Simulation summary

With hybrid DFT (HSE06), we obtain for MnCu2Al (Fm-3m, no. 225) (using the MnNi2Al cell parameters) a computed energy band gap of 0.00 eV. Experimentally, unstrained MnCu2Al (Heusler, Fm-3m) has a band gap of 0 eV (metallic, no gap).
Calculations on InGaAl2O6 (R-3, no. 148) (-1% axial strain in the [0001] direction) with DFT-PBEsol yield a mean atomic volume of 10.5 Å3/atom.
Calculations on Sr2AgAl (Fm-3m, no. 225) with MACE-MPA-0 (machine-learned potential) yield a mean atomic volume of 31.8 Å3/atom.
With DFT-PBEsol, we obtain for Cu2HgSnSe3Te (Cm, no. 8) a N(E) within ~0.2 eV of EF of 0.089 states/eV per atom.
With evGW0@PBEsol, we obtain for B4PAsSb2 (R3m, no. 160) a computed energy band gap of 1.03 eV.
Calculations on tetragonal YC2 (I4/mmm) (+2% biaxial strain in the (001) plane) with rev-vdW-DF2 yield a N(E) within ~0.2 eV of EF of 0.261 states/eV per atom, an average electron speed at the Fermi level of 9.216 10⁵ m/s, an energy relative to the unstrained structure of 8.560 meV per atom and an average of the two in-plane principal stresses (tension taken as positive) of 4.747 GPa.
With r²SCAN+D3(BJ), we obtain for Si2Sb2TeSe5 (P1, no. 1) a lattice parameter a of 6.759 angstrom, a b lattice parameter of 6.788 angstrom, a length of lattice vector c of 7.906 angstrom, a crystallographic density Dx of 4.976 g/cm³, an average nearest-neighbor distance of 2.430 angstrom and a smallest first-neighbour distance of antimony of 2.878 angstrom.
With hybrid DFT (HSE06), we obtain for Mg3Zn3HfO8 (C2/m) a computed Eg (direct) of 3.799 eV.
Calculations on NbZr3Ti2N6 (P-3m1) with HSE12 yield a N(E) within ~0.4 eV of EF of 0.311 states/eV per atom.
Calculations on chalcopyrite CuGaS2 with hybrid DFT (HSE06) yield a mean atomic volume of 19.0 Å3/atom. Experiment gives CuGaS2 (I-42d) a volume of 18.72 Å³/atom (diffraction).
With AM05, we obtain for SrSeF6 (C2/m, no. 12) (remark: doubtful) a hole effective mass mh* harmonically averaged over directions of 1.402 m0.
Calculations on BaSr2CoSi2O8 (P-3m1, no. 164) with r²SCAN+rVV10 yield a mean atomic volume of 13.0 Å3/atom.